HSE06 hybrid DFT run on BaAu2SnO2Se2 (space group C2) finished: mean atomic volume = 27.6 Å^3/atom
DFT (PBEsol) run on Li3Sc3Ag3Al2Ga (space group Imm2), -0.5% biaxial strain in the (001) plane finished: mean atomic volume = 16.3 Å^3/atom
r2SCAN meta-GGA run on Ta2MoCN2 (space group Pm) finished: mean atomic volume = 11.3 Å^3/atom
r2SCAN+SOC run on In3Al2N3P2 (space group R3m) finished: mean atomic volume = 17.1 Å^3/atom
SOGGA run on Nb2ZrC3 (space group Immm) finished: mean atomic volume = 11.4 Å^3/atom
r2SCAN meta-GGA run on K2Li4BiSb (space group Pmm2) finished: mean atomic volume = 28.3 Å^3/atom
HSE06 hybrid DFT run on AgF2 (space group P21/c), +1% biaxial strain in the (001) plane finished: mean atomic volume = 15.7 Å^3/atom; vs experiment: unstrained AgF2 (Pbca): volume = 13.80 Å³/atom (diffraction)
HSE06 hybrid DFT run on La4AlGa3 (space group Cm) finished: mean atomic volume = 28.7 Å^3/atom
vdW-DF-C09 run on CaHfIrAl (space group F-43m) finished: mean atomic volume = 17.6 Å^3/atom
HSE06 hybrid DFT run on Mg2AgAu4 (space group I4/mmm) finished: mean atomic volume = 19.0 Å^3/atom
HISS run on NiAuIn2 (space group R3m) finished: mean atomic volume = 19.3 Å^3/atom
DFT (PBEsol) run on Sc2Zr2FeRuCo2 (space group I4mm), -1.2% biaxial strain in the (001) plane finished: mean atomic volume = 15.2 Å^3/atom
HISS run on CaZr2Ag2 (space group I4/mmm) finished: mean atomic volume = 24.7 Å^3/atom
DFT (PBEsol) run on SiB6 (space group Pm-3m) finished: mean atomic volume = 9.9 Å^3/atom; vs experiment: volume = 10.06 Å³/atom (diffraction)
optPBE-vdW run on BaZrN2 (space group P4/nmm) finished: mean atomic volume = 18.5 Å^3/atom
r2SCAN+D3(BJ) run on BiSb3S4Br4 (space group P1) finished: mean atomic volume = 27.4 Å^3/atom
MACE-MPA-0 (machine-learned potential) run on SnGe3Si6 (space group R3m), +2.4% biaxial strain in the (0001) plane finished: mean atomic volume = 23.4 Å^3/atom
WC run on MgSc2Zr (space group P4/mmm) finished: mean atomic volume = 22.9 Å^3/atom
PET-MAD-S 1.6 (machine-learned potential) run on CaAg2Ga4 (space group I4/mmm) finished: mean atomic volume = 19.0 Å^3/atom
MACE-MPA-0 (machine-learned potential) run on YScAl2N4 (space group C2/m) finished: mean atomic volume = 10.8 Å^3/atom
PET-OMAD-S (machine-learned potential) run on BaCaZnAu2 (space group I-4m2) finished: mean atomic volume = 25.4 Å^3/atom
SevenNet-l3i5 (machine-learned potential) run on Sc4InSiC2 (space group P-6m2) finished: mean atomic volume = 17.4 Å^3/atom
rev-vdW-DF2 run on ZrSe2 (space group R-3m), +1.5% biaxial strain in the (0001) plane finished: mean atomic volume = 26.7 Å^3/atom
r2SCAN meta-GGA run on YAgGa2Al (space group F222) finished: mean atomic volume = 18.9 Å^3/atom
PET-OMat-S (machine-learned potential) run on MgPd2Cu (space group Fm-3m) finished: mean atomic volume = 14.6 Å^3/atom
DFT (PBEsol) run on KRbS (space group P42/mmc) finished: mean atomic volume = 35.2 Å^3/atom
r2SCAN meta-GGA run on GaBNP (space group P3m1), -4.5% biaxial strain in the (10-10) plane finished: mean atomic volume = 11.0 Å^3/atom
HSE06 hybrid DFT run on SrLi2SiTe4 (space group I-42m), +1.6% biaxial strain in the (001) plane finished: mean atomic volume = 30.4 Å^3/atom
r2SCAN meta-GGA run on In2Ga4AsP3Sb2 (space group C2) finished: mean atomic volume = 25.1 Å^3/atom
r2SCAN meta-GGA run on Sr2Au2Zn3Si3 (space group C2) finished: mean atomic volume = 19.9 Å^3/atom
r2SCAN meta-GGA run on Mg2InHf3Ir6 (space group Immm) finished: mean atomic volume = 16.3 Å^3/atom
DFT (PBEsol) run on GeSi7 (space group Pm) finished: mean atomic volume = 20.3 Å^3/atom